First-principles data

Compound & Symmetry & Functional & Result & experiment \\
\hline
potassium hexafluorophosphate & R-3, #148 & r²SCAN+rVV10 & volume 12.4 Å³ per atom & KPF6 (Pa-3): volume 14.32 Å³/atom (diffraction) \\
YScPt2 & P63/mmc & r2SCAN meta-GGA & net moment 0.00 μB per atom & - \\
TaK3Se5 & P63/m, #176 & r²SCAN+rVV10 & calculated band gap 0.00 eV & - \\
Al5Ti3Ge2 & I4/mmm, #139 & r2SCAN meta-GGA & net moment 0.00 μB per atom & - \\
LuY2O4I & P4/mmm & HSE06 hybrid DFT & energy of formation -3.24 eV per atom & - \\
Li2ZnO2 & R-3m & r2SCAN meta-GGA & shear modulus 16 GPa; Young's modulus 43 GPa & - \\
HfNa2Se3 & C2/m, #12 & DFT (PBE) & net moment 0.00 μB per atom & - \\
NaKSO4 & Ama2, #40 & PBEsol, harmonic & lowest optical phonon at Γ (negative if imaginary) by PBEsol -68 cm⁻¹; highest phonon at Γ without the LO shift by PBEsol 1124 cm⁻¹; lowest phonon among the waves that double the cell (negative if imaginary) by PBEsol -79 cm⁻¹; most imaginary phonon (negative, or 0 if there is none) by PBEsol -79 cm⁻¹; top of the phonon spectrum by PBEsol 1151 cm⁻¹ & - \\
KBeF3 & Pbcm & HSE06 hybrid DFT & calculated least direct gap 9.73 eV & - \\
CuLaBaSe3 & Cmcm, #63 & r2SCAN meta-GGA & calculated least direct gap 1.65 eV & - \\
UOsIrSi2 & P4/nmm & r2SCAN meta-GGA & net moment 0.00 μB per atom & - \\
Hf2VO6 & Fdd2 & DFT (PBE) & energy of formation -3.01 eV per atom & - \\
La3SbO3 & C2/m, #12 & r²SCANh & energy of formation -3.13 eV per atom & - \\
YRbCs2I6 & Fm-3m, #225 & r2SCAN meta-GGA & density 3.71 g/cm³; energy above competing phases 42 meV/atom; cohesive energy 3.08 eV/atom & - \\
Mn3GeTe2 & R-3m & r2SCAN meta-GGA & net moment 0.53 μB per atom & - \\
γ-copper(I) bromide & - & DFT (PBE) & density 5.08 g/cm³; energy above competing phases 11 meV/atom; cohesive energy 2.69 eV/atom & density 5.132 g/cm³ (γ, 289 K, pycnometry), cohesive energy 557 kJ/mol (heats of formation) \\
Hg2Pb3Br6 & C2/m, #12 & r²SCAN+rVV10 & energy of formation -0.80 eV per atom & - \\
Be2B2O5 & Cmc21, #36 & r2SCAN meta-GGA & density 3.09 g/cm³; cohesive energy 6.49 eV/atom & - \\
trirutile-type Fe2LiF6 & - & r²SCAN+rVV10 & volume 10.8 Å³ per atom & Fe2LiF6 (P42nm): volume 11.34 Å³/atom (diffraction) \\
Co2FeMn2Ge & P-3m1, #164 & r2SCAN meta-GGA & net moment 1.33 μB per atom & - \\
Fe2SrOS2 & Pmmn, #59 & r²SCAN+rVV10 & density 4.20 g/cm³; energy above competing phases -2 meV/atom; cohesive energy 4.96 eV/atom & - \\
RhAu2ZnO4 & P2/m, #10 & r2SCAN meta-GGA & density 10.40 g/cm³; states at Fermi level 0.556 per eV per atom & - \\
HfNiAc2O6 & P21/c, #14 & r2SCAN meta-GGA & bulk modulus 152 GPa & - \\
Ag3BaGe2 & P6/mmm, #191 & r2SCAN meta-GGA & density 7.44 g/cm³; cohesive energy 3.16 eV/atom; states at Fermi level 0.61 per eV per atom & - \\